r2SCAN predicts that epsilon-TiO has a bulk modulus K of 234 GPa.
HSE06 gives Sn2P2Se6 (Pc) a calculated direct band gap of 2.15 eV. In experiments on Sn2P2Se6 (Pc), the band gap is 2.0 eV (77 K).
r2SCAN+rVV10 gives Cu2CdGeSe3S (Cm) a density of 5.51 g/cm³, a signed distance to the hull of all other phases (positive above) of 8 meV/atom and a cohesive energy of 3.53 eV/atom.
r2SCAN+rVV10 gives α-SnO (P4/nmm, No. 129) a density of 6.52 g/cm³, a cohesive energy of 4.58 eV/atom and a DOS at E_F of 0.02 per eV per atom. Measurements on it find a density of 6.45 g/cm³ (tP4) and a cohesive energy of 837.1 kJ/mol, or 4.338 eV per atom (standard enthalpy of atomisation at 298 K).
HSE06 predicts that K2PdAs2 (Cmcm, No. 63) has a cell volume per atom of 28.7 Å³/atom.
r2SCAN gives CaAg10Zn2 (C2/m, No. 12) (spin polarization neglected) a density of 8.78 g/cm³, a cohesive energy of 2.70 eV/atom and a DOS at E_F of 0.30 per eV per atom.
r2SCAN gives CuMn2O6 (P-31m) a calculated band gap of 0.00 eV.
harmonic phonons in HSE06 (with PBEsol+U's Born charges) gives ScVO3 (Pnma, No. 62) a ⟨ω_ph⟩ (HSE06) of 378 1/cm, a zero-point vibrational energy calculated with HSE06 of 70.3 meV/atom, a HSE06 frequency of the lowest cell-doubling zone-boundary mode (imaginary modes shown as negative) of 75 1/cm, a HSE06 maximum phonon frequency ω_max of 753 1/cm, a HSE06 rms displacement of V along one axis at 0 K of 0.0362 Å and an average V force constant calculated with the HSE06 hybrid functional of 343 N/m.
Boltzmann equation in r2SCAN+rVV10 gives InTe (P63/mmc) a r2SCAN BTE coherent share of κ_lat at 300 K of 0.48 %, a ratio of largest to smallest principal lattice thermal conductivity at 300 K from the phonon Boltzmann equation at the r²SCAN level of 5.87, a lattice thermal conductivity along the least conductive direction at 300 K (BTE, r2SCAN) of 1.32 W/(m K), a mean ratio of phonon line width to phonon frequency at 300 K (DFT-BTE, r2SCAN) of 1.11 % and a lattice thermal conductivity (κ_xx + κ_yy + κ_zz)/3 at 300 K (r2SCAN, BTE) of 5.59 W/(m K). Experiment gives InTe (I4/mcm) a thermal conductivity of 1 W/(m K) (300 K).
r2SCAN, with independent particles predicts that Ca12MgAg5 (Immm, No. 71) has a film extinction coefficient at 193 nm of 1.30, a film refractive index at 193 nm of 0.85 and a film thickness required to reach an optical density of 3 at 193 nm of 87 nm.
HSE06, on the structure from r2SCAN+rVV10 gives PbS (Pnma, No. 62) an ε_∞ (HSE06) of 11.02. When PbS (rock-salt, Fm-3m) is measured, the electronic permittivity is 18.4.
HSE06 predicts that Sr3SbBO3 (P63/mmc, No. 194) has a calculated direct band gap of 3.04 eV.
r2SCAN gives a LiMgGaF6(210) slab (P42nm, No. 102) a specific surface energy of 0.88 J/m².
r2SCAN+rVV10 gives CdSnSbP (I212121, No. 24) a total magnetic moment per atom of 0.00 μB per atom.
r2SCAN predicts that a Zn2InSbO6(10-14) slab (R3, No. 146) has a specific surface energy of 1.41 J/m².
isotropic Eliashberg theory in r2SCAN predicts that Pd2CuBe (P4/mmm) has a r2SCAN-based isotropic Migdal–Eliashberg critical temperature corrected for spin-orbit interaction where applicable of 0.0 K.